Calculated properties

formula & symmetry & functional & remark & result & experimental value \\
\hline
CuN4O10 & P21/m, no. 11 & r2SCAN+rVV10 & - & calculated Eg (direct) 1.71 eV & - \\
lanthanum gallium oxide (LaGaO3) & I4/mcm, no. 140 & GW (G0W0@r2SCAN) & - & calculated Eg (direct) 5.54 eV; spectral weight of the quasiparticle peak at the VBM 0.78; QP weight at the CBM 0.84; calculated band gap including spin-orbit coupling 5.28 eV; calculated minimum direct band gap with spin-orbit coupling 5.54 eV & LaGaO3 (Pnma): band gap = 4.4 eV; LaGaO3 (orthorhombic perovskite, Pnma): band gap = 4.4 eV \\
potassium lithium thulium fluoride (KLiTmF5) & P21/c, no. 14 & HSE06 hybrid DFT & 4f levels left out & calculated Eg (direct) 9.59 eV & - \\
promethium cobalt oxide (Pm5Co2O12) & C2/m, no. 12 & HSE06 hybrid DFT & 4f levels left out & calculated Eg (direct) 0.73 eV & - \\
potassium protactinium uranium sulfide (K2PaU2S6) & C2/m, no. 12 & HSE06 hybrid DFT & - & calculated Eg (direct) 0.84 eV & - \\
Cd(BH4)2 & P42nm & HSE06 hybrid DFT & - & calculated Eg (direct) 5.16 eV; calculated band gap including spin-orbit coupling 5.15 eV & - \\
thallium indium sulfide (TlIn5S8) & Cm, no. 8 & HSE06 hybrid DFT & - & calculated Eg (direct) 2.62 eV; calculated band gap including spin-orbit coupling 2.56 eV; calculated minimum direct band gap with spin-orbit coupling 2.61 eV & - \\
rubidium mercury aluminum fluoride (RbHgAlF6) & P312, no. 149 & HSE06 hybrid DFT & - & calculated Eg (direct) 5.28 eV; calculated band gap including spin-orbit coupling 5.12 eV; calculated minimum direct band gap with spin-orbit coupling 5.12 eV & - \\
WO3N2H4 & P3221, no. 154 & HSE06 hybrid DFT & - & calculated Eg (direct) 4.79 eV; calculated band gap including spin-orbit coupling 4.52 eV; calculated minimum direct band gap with spin-orbit coupling 4.62 eV & - \\
Li4ZnSeO6 & C2, no. 5 & HSE06 hybrid DFT & - & calculated Eg (direct) 4.38 eV; calculated band gap including spin-orbit coupling 4.20 eV & - \\
potassium cadmium vanadium oxide (KCd4V3O12) & Cc, no. 9 & HSE06 hybrid DFT & - & calculated Eg (direct) 4.09 eV; calculated band gap including spin-orbit coupling 3.97 eV & - \\
silver gold iridium chloride (Ag2AuIrCl8) & P-1, no. 2 & HSE06 hybrid DFT & - & calculated Eg (direct) 1.00 eV; calculated band gap including spin-orbit coupling 0.75 eV; calculated minimum direct band gap with spin-orbit coupling 0.88 eV & - \\